Simulation summary

1. ordered AlP0.4As0.6 in No. 5: GW (G0W0 from r²SCAN) calculated band gap 2.33 eV
2. Sc2Nb2O7 in C2/m: SOGGA calculated band gap 0.00 eV
3. BaCoIn3 in Pm-3m: SOGGA calculated band gap 0.00 eV
4. BaSr2CdTe4 in Cmmm: DFT-HSE06 calculated band gap 1.78 eV
5. Ni-Al compound Ni5Al in No. 65, uniaxial strain ε = -1.5% along [001]: MS-B86bl calculated band gap 0.00 eV
6. Mg-Pt-Pd compound MgPtPd2 in No. 123, (001) biaxial strain, ε = +2%: DFT-HSE06 calculated band gap 0.00 eV
7. In2Ga2AlP5 in R3m: DFT-HSE06 calculated band gap 1.77 eV
8. ScAlWO6 (scandium aluminum tungsten oxide) in No. 149: DFT-HSE06 calculated band gap 4.30 eV
9. Al5P4Sb in Cm, on the lattice of Ga5P4Sb: DFT-PBEsol calculated band gap 0.50 eV
10. ordered Hf0.5Zr0.5TaGe in No. 107: DFT-PBEsol calculated band gap 0.00 eV
11. Fe-Ir-Rh-Au compound Fe6IrRh2Au3 in No. 12: DFT-r2SCAN calculated band gap 0.00 eV
12. BaZrF6 (barium zirconium fluoride) in No. 225, constrained to the SrZrF6 lattice: DFT-HSE06 calculated band gap 9.32 eV
13. Hf-Mo compound Hf2Mo in No. 63, uniaxial strain ε = +1% along [010]: HSE12 calculated band gap 0.00 eV
14. HfGeSe4 in No. 88, uniaxial strain ε = +2.4% along [100]: optB86b-vdW calculated band gap 0.00 eV
15. ordered Ga0.5Al0.5As in No. 156, (0001) biaxial strain, ε = +1.5%: r²SCAN0 calculated band gap 2.24 eV
16. Pd2AuSn2 in P-3m1: DFT-HSE06 calculated band gap 0.00 eV
17. Ba2BeN2 (barium beryllium nitride) in No. 139: GW (G0W0 from PBE) calculated band gap 1.57 eV
18. Au-Ag-Al compound Au2AgAl in No. 123: HISS calculated band gap 0.00 eV
19. NbRuP (niobium ruthenium phosphide) in No. 216: r²SCANh calculated band gap 0.98 eV
20. Ca2CuO3 in Immm, +1.5% uniaxial strain along [001], other dimensions held: DFT-HSE06 calculated band gap 0.00 eV [measured: unstrained Ca2CuO3 (Immm): band gap 1.7 eV (electron spectroscopy)]
21. Rb3K3TeS2Se3 in No. 146, uniaxial strain ε = -0.75% along [1-100]: HLE17 calculated band gap 1.49 eV
22. BeZnGeTe4 in No. 82: DFT-HSE06 calculated band gap 0.86 eV
23. SiS2 in No. 58: DFT (LDA) calculated band gap 0.36 eV
24. PbCd2ZnSe4 (lead cadmium zinc selenide) in No. 6, (001) biaxial strain, ε = -1.2%: DD-RSH-CAM calculated band gap 1.70 eV
25. InAl5PAs5 in No. 25, P = 2 GPa: mBJ calculated band gap 1.94 eV
26. Ni-Al compound NiAl2 in No. 71: r²SCAN-L calculated band gap 0.00 eV
27. ordered W0.75Mo0.25Se2 in No. 187: GFN1-xTB (tight binding) (remark: doubtful: it relaxed to a cell whose proportions differ from the given one's by over 8%) calculated band gap 1.10 eV
28. Sr2InSi (strontium indium silicide) in No. 38: HSEsol calculated band gap 0.00 eV
29. LiAlF4 in Cmmm: HSE12 calculated band gap 10.83 eV
30. In5Ge (indium germanide) in No. 65: r²SCAN+SOC calculated band gap 0.00 eV
31. MgBeZn2S4 (magnesium beryllium zinc sulfide) in No. 156: LC-ωPBE calculated band gap 9.02 eV
32. PbB2SnO6 in No. 148: r²SCAN0+SOC calculated band gap 5.85 eV